Cs4Au2PBi (space group Amm2) / r²SCAN / formation energy: -0.57 eV/atom
BaScCuTe2Se (space group Cmc21) / HSE06 / computed band gap: 1.01 eV
TiV3SSe7 (space group Pm), on the lattice of TiMo3SSe7 / HSE06+D3(BJ) / largest spin moment on one atom: 1.288 μB
F5FeRb2 (space group #123), [001] axis strained uniaxially by +3% / HSE06 / magnetic moment: 0.00 μB/atom
Cd3S2Se (space group #115) / HSE06 / computed smallest direct gap: 1.784 eV / hole mass (harmonic mean over directions): 0.399 m_e
Al4Ni2Rh (space group #166), constrained to the Ir2RhAl4 lattice / r²SCAN / mean distance to the nearest neighbour: 2.524 Å / mean distance from the Ni site to its 11 nearest neighbours: 2.661 Å
CdMg2S4Zn (space group #8), 6 GPa / ωB97X / computed smallest direct gap: 8.255 eV
Br6HfHg3Se2 (space group #14), under +3.38% shear between [100] and [010] / AM05 (remark: doubtful) / hole mass (harmonic mean over directions): 2.506 m_e
theta-Al2O3 (space group #12), under +3.38% shear between [100] and [010] / rigid-ion Morse (force field) / energy relative to the unstrained cell: 3.933 meV/atom / shear stress: 4.178 GPa
CO2-I, under uniaxial strain of +3% in the [110] direction, other dimensions fixed / rev-vdW-DF2 (remark: doubtful) / hole mass (harmonic mean over directions): 4.712 m_e
CaWO4 (space group I41/a) / HSE06@PBE / computed band gap: 5.91 eV
BrCl14Sb3 (space group #87), constrained to the P3Cl14Br lattice / PBEsol / electron effective mass: 0.27 m_e
β-Al2TiO5 (space group Cmcm), -1% uniaxial strain along [001] / r²SCAN / hole mass (harmonic mean over directions): 1.034 m_e / energy relative to the unstrained cell: 0.891 meV/atom / uniaxial stress, positive in tension: -2.574 GPa
BiNa5O5 (space group #12) / r²SCAN / electron effective mass: 0.42 m_e
S2Se2Te2W3 (space group #156), 0.5 GPa / HSE06+D3 / volume: 21.1 Å³/atom
W5P4 (space group I4/m) / r²SCAN / density of states within about 0.2 eV of the Fermi level: 0.309 states/eV per atom
Cu2Mn (space group #62) / BEEF-vdW / magnetic moment: 0.00 μB/atom
1T-VS2 (space group P-3m1) / r2SCAN+D3(BJ) / volume: 16.8 Å³/atom
AlAu3 (space group #140) / rMS-RPBEl / computed band gap: 0.00 eV
CaFePtSi2 (space group #119) / PET-OMat-S (machine-learned potential) / volume: 16.3 Å³/atom
C2SbSnZr4 (space group #187), 6 GPa / PET-OMat-S (machine-learned potential) / volume: 17.4 Å³/atom
Co2Si2Ti3Zr (space group #6), constrained to the ZrTi3Co2Ge2 lattice / LDA / density of states within about 0.2 eV of the Fermi level: 1.029 states/eV per atom
Mo2S7Ta2Te (space group #156), under uniaxial strain of +1% in the [1-100] direction, other dimensions fixed / HSE06+D3(BJ) / computed band gap: 0.00 eV
Mg2O5Zn3 (space group #44), -1.5% biaxial strain parallel to (001) / r²SCAN / volume: 11.7 Å³/atom
Ag2Al2S3Te (space group #5) / PBEsol+D3(BJ) (remark: doubtful: it includes the strain energy of another functional's geometry) / formation energy: -0.60 eV/atom
ScPt2Cd (space group P4/mmm) / PET-OMAD-S (machine-learned potential) / volume: 17.0 Å³/atom
Cu4GeHg2S4Se4Si (space group #1) / HSE06 / volume: 21.4 Å³/atom
Al2NiRu4Ti (space group #166) / PBEsol / formation energy: -0.49 eV/atom
BTa2 (space group #140) / PBEsol / volume: 13.4 Å³/atom [measured: volume = 13.56 Å³/atom (diffraction)]
Hg2Pb3SSe4 (space group #160) / r²SCAN / computed smallest direct gap: 0.776 eV
Sr2RhAl (space group R3m) / PBEsol / density of states within about 0.2 eV of the Fermi level: 0.705 states/eV per atom / mean Fermi velocity: 3.761 10⁵ m/s / shear modulus (Hill average): 8.47 GPa / Young's modulus (Hill average): 23.00 GPa / elastic constant C11: 59.32 GPa / elastic constant C12: 38.82 GPa
Sc4Sb3Se (space group Cmmm), +0.5% biaxial strain in the (001) plane / PBEsol / volume: 23.5 Å³/atom